Calculated properties

Within HSE06@PBE, hafnon (hafnium(IV) silicate) is found to have a calculated electronic band gap of 7.34 eV. As measured, HfSiO4 (amorphous) has a band gap of 6.0 eV. Within BLYP, the (010) surface of TiPdSi2 (P21/m) (7.0 Å film) is found to have a calculated electronic band gap of 0.00 eV. elpasolite Cs$_{2}$KCrF$_{6}$ was studied in PBEsol+U, where its calculated electronic band gap equals 3.85 eV. The (100) face of polar orthorhombic zirconium oxide (5.3 Å film) was studied in DFT-PBEsol (remark: doubtful: the cells may differ in a second way, such as a distortion that only some of them made, so their differences needn't come from the stated change), where its calculated electronic band gap equals 3.76 eV. As measured, ZrO2 (phase not stated) has a band gap of 5.8 eV (gate oxide). Within PBEsol+U, the (100) surface of TiSiO4 (Cmmm) (9.4 Å film) is found to have a calculated electronic band gap of 1.19 eV. Within HSE06@PBE, the (11-20) face of GaAl$_{2}$P$_{3}$ (P3m1, no. 156) (5.8 Å film) is found to have a calculated electronic band gap of 1.16 eV. Within HSE06@PBE, the (10-10) face of LiBaBi (P-62m, no. 189) (14.5 Å film) is found to have a calculated electronic band gap of 0.97 eV. Within HSE06@PBE, 1T-hafnium(IV) sulfide (P-3m1, no. 164) is found to have a calculated electronic band gap of 1.71 eV. Experimentally, it has a band gap of 2.0 eV (1T layered). The (10-10) face of WZ gallium monoarsenide (10.4 Å film) was studied in HSE06@PBE, where its calculated electronic band gap equals 1.65 eV. In the lab, bulk GaAs (zincblende, F-43m) shows a band gap of 1.41 eV (300 K, variable-angle spectroscopic ellipsometry). Within HSEsol, a (0001) slab of magnesium metastannate (MgSnO$_{3}$) (about 10 Å thick, with Cd for the outermost Mg) is found to have a calculated electronic band gap of 3.56 eV. Within DFT-r2SCAN, W$_{3}$Au (Fm-3m, no. 225) is found to have a calculated electronic band gap of 0.00 eV. A freestanding sheet of Pd$_{5}$AlI$_{2}$ (I4/mmm, no. 139) (2 layers) was studied in DFT-PBE, where its calculated electronic band gap equals 0.00 eV. magnesium monoxide (MgO) (Fm-3m, no. 225) was studied in DFT-HSE06, where its calculated electronic band gap equals 6.19 eV. Experimentally, it has a band gap of 7.8 eV (magnesia). Al3GaP4 (P-43m) was studied in DFT-PBE, where its calculated electronic band gap equals 1.67 eV. Within DFT (LDA), the (11-20) surface of Zn2STe (P3m1) (4.0 Å film) is found to have a calculated electronic band gap of 3.01 eV. Experiment gives bulk ZnS0.5Te0.5 (alloy) a band gap of 2.36 eV. Ni$_{4}$MgMnSn$_{2}$ (P4/mmm, no. 123) was studied in DFT-PBE, where its calculated electronic band gap equals 0.00 eV. Within HSE06@PBE, GeSi$_{2}$O$_{6}$ (C2, no. 5) is found to have a calculated electronic band gap of 6.49 eV. In2GaAs3 (P3m1) was studied in DFT-r2SCAN (remark: doubtful: so small a gap may close between the k-points), where its calculated electronic band gap equals 0.08 eV. Within DFT-PBEsol, beta-gallium monoselenide is found to have a calculated electronic band gap of 0.73 eV. Experimentally, GaSe (P63/mmc) has a band gap of 2.09 eV (hexagonal). Within PBEsol+D3(BJ)+SOC, a sheet of CuSe (P4/nmm) (2 layers) is found to have a calculated electronic band gap of 0.00 eV. Within HSE06@PBE, Na$_{2}$Ga$_{2}$SiGe$_{3}$O$_{12}$ (P1, no. 1) is found to have a calculated electronic band gap of 5.01 eV. The (100) face of Ti$_{4}$O$_{5}$ (I4/m, no. 87) (6.6 Å film) was studied in DFT-PBE, where its calculated electronic band gap equals 0.00 eV. α-germanium(II) selenide (Pnma, no. 62) was studied in DFT (LDA), where its calculated electronic band gap equals 0.52 eV. When it is measured, the band gap is 1.08 eV (powder, optical reflectance). B$_{2}$NP (P3m1, no. 156) was studied in DFT-PBEsol (remark: doubtful: the gap is so narrow that the bands may be crossed or inverted), where its calculated electronic band gap equals 0.09 eV.